| Compound | Space group | Case | Functional | Result | experiment |
|---|---|---|---|---|---|
| chalcopyrite AgFeSe2 | I-42d | - | PBE0 | cell parameter a 5.967 Å; lattice parameter c 11.063 Å | - |
| PtS | P42/mmc | - | PBEsol | theoretical E_g 0.5 eV | optical gap = 0.8 eV (298 K) |
| smithsonite (ZnCO3) | R-3c | - | r2SCAN | modulus of elasticity in shear (isotropic) 59.3 GPa; polycrystalline elastic modulus E 156 GPa; ν_iso 0.317; elastic constant C11 274 GPa; elastic constant C12 120 GPa; elastic constant C13 91.6 GPa | - |
| LaCuOS | P4/nmm | - | optB86b-vdW | atomic volume 17 Å³ per atom | volume = 17.00 Å³/atom (diffraction) |
| hardystonite (Ca2ZnSi2O7) | - | r2SCAN-D4 optimized structure | r2SCAN | ε_∞ 2.89 | - |
| PbHfO3 | Pbam | - | optB88-vdW | modulus of elasticity in shear (isotropic) 77.0 GPa; polycrystalline elastic modulus E 194 GPa; ν_iso 0.260; elastic constant C11 213 GPa; elastic constant C12 91.4 GPa; elastic constant C13 61.6 GPa | - |
| delafossite CuAlO2 | R-3m | - | r²SCAN+rVV10 | enthalpy of formation -2.3 eV/atom | - |
| AuI | P42/ncm | - | r²SCAN+D3 | atomic volume 32 Å³ per atom | volume = 32.48 Å³/atom (diffraction) |
| Tl6SI4 | P4/mnc | - | rev-vdW-DF2 | enthalpy of formation -0.6 eV/atom | formation enthalpy = -595 kJ/mol, or -0.561 eV per atom (at 298 K, by electromotive force measurements) |
| PbFeO(BO3) | Pnma | - | r²SCAN+D4 | enthalpy of formation -2.0 eV/atom | - |
| Al2Mo3O12 | P21/c | r2SCAN-D4 optimized structure | r2SCAN | ε_∞ 3.10 | - |
| D022 VPt3 | I4/mmm | - | revTPSS | enthalpy of formation -0.5 eV/atom | formation enthalpy = -110 kJ/mol (direct synthesis calorimetry at 1473 K) |
| tetragonal Fe2B | I4/mcm | - | optB86b-vdW | cell parameter a 5.023 Å; lattice parameter c 4.204 Å | a = 5.109 Å (tetragonal) |
| Mn3Ta2O8 | I41/a | - | BEEF-vdW | enthalpy of formation -2.3 eV/atom | - |
| LiSrBO3 | P21/c | single point on the r2SCAN geometry | an optimally tuned hybrid with spin-orbit coupling | theoretical E_g 8.0 eV | LiSrBO3 (P21/c): optical gap = 5.81 eV (powder, sol-gel phosphor host, Gd-doped samples studied, diffuse reflectance) |
| CuNb3O8 | P21/c | - | PBE | enthalpy of formation -2.3 eV/atom | - |